DFT results

compound & symmetry & system & expt. & theory & remark & highest zone-center phonon frequency [cm-1] \\
\hline
Mg4Bi2AsPO12 & Amm2 & at 1.5 GPa & - & DFT-r2SCAN & without LO-TO splitting & 1116 \\
trigonal In$_3$NAs$_2$ & P3m1 & -2% biaxial strain in the (10-10) plane & - & DFT-PBEsol & without LO-TO splitting & 496 \\
tetragonal Nb$_3$Te$_2$ & I4/mmm & +2% biaxial strain in the (001) plane, other dimensions held & - & HSE06+D3(BJ) & without LO-TO splitting & 289 \\
orthorhombic Mg$_2$CdZnO$_4$ & Pmmm & - & - & r²SCAN+rVV10 & without LO-TO splitting & 576 \\
monoclinic strontium diazenide & C2/c & - & - & DFT-r2SCAN & without LO-TO splitting & 1594 \\
trigonal Ti$_3$Sn$_2$S$_5$Se$_5$ & P3m1 & - & - & r²SCAN+D3(BJ) & without LO-TO splitting & 357 \\
tetragonal BaRh$_2$GaAs & I4mm & -1% biaxial strain in the (100) plane & - & SevenNet-0 (machine-learned potential) & without LO-TO splitting & 225 \\
rhombohedral YSnN$_2$ & R$\bar{3}$m & - & - & DFT-r2SCAN & without LO-TO splitting & 453 \\
delta1-molybdenum mononitride & - & - & - & DFT-HSE06 & without LO-TO splitting & 516 \\
Hf$_2$CSn MAX phase & - & - & - & DFT-r2SCAN & without LO-TO splitting & 582 \\
orthorhombic PdAgO$_2$ & Pmmm & +1% biaxial strain in the (001) plane & - & DFT-r2SCAN & without LO-TO splitting & 545 \\
cubic ZrAgSn & F$\bar{4}$3m & - & - & DFT-HSE06 & without LO-TO splitting & 180 \\
monoclinic YIn$_2$BiSeS$_3$ & Pm & - & - & DFT-PBEsol & without LO-TO splitting & 244 \\
hexagonal HfMoS$_2$Te$_2$ & P$\bar{6}$m2 & - & - & vdW-DF2 & without LO-TO splitting & 351 \\
orthorhombic TiWPtAl$_3$ & Amm2 & -2% uniaxial strain along [010] & - & PET-MAD-S 1.6 (machine-learned potential) & without LO-TO splitting & 384 \\
monoclinic BeZn$_2$CdTe$_4$ & Pm & - & - & PET-MAD-S 1.6 (machine-learned potential) & without LO-TO splitting & 420 \\
orthorhombic Na$_2$Ag$_2$Al & Immm & - & - & DFT-PBEsol & without LO-TO splitting & 305 \\
tetragonal ZrPt$_2$Ag & P4/mmm & - & - & DFT-PBEsol & without LO-TO splitting & 221 \\
C40 tantalum digermanide & - & at 5 GPa & - & DFT-r2SCAN & without LO-TO splitting & 261 \\
hexagonal Ca$_2$PtAuP$_2$ & P$\bar{6}$m2 & +4.5% biaxial strain in the (001) plane & - & DFT-HSE06 & without LO-TO splitting & 299 \\
trigonal Ga$_4$P$_2$AsSb & P3m1 & - & - & DFT-r2SCAN & without LO-TO splitting & 367 \\
hexagonal aluminum diboride & P6/mmm & - & highest zone-centre phonon = 980 cm⁻¹ (hexagonal AlB2-type, Raman scattering) & DFT (LDA) & without LO-TO splitting & 1003 \\
In2Al2NAs3 & P3m1 & - & - & GFN1-xTB (tight binding) & without LO-TO splitting & 442 \\
orthorhombic IrCu$_2$ & Immm & - & - & MACE-MPA-0 (machine-learned potential) & without LO-TO splitting & 188 \\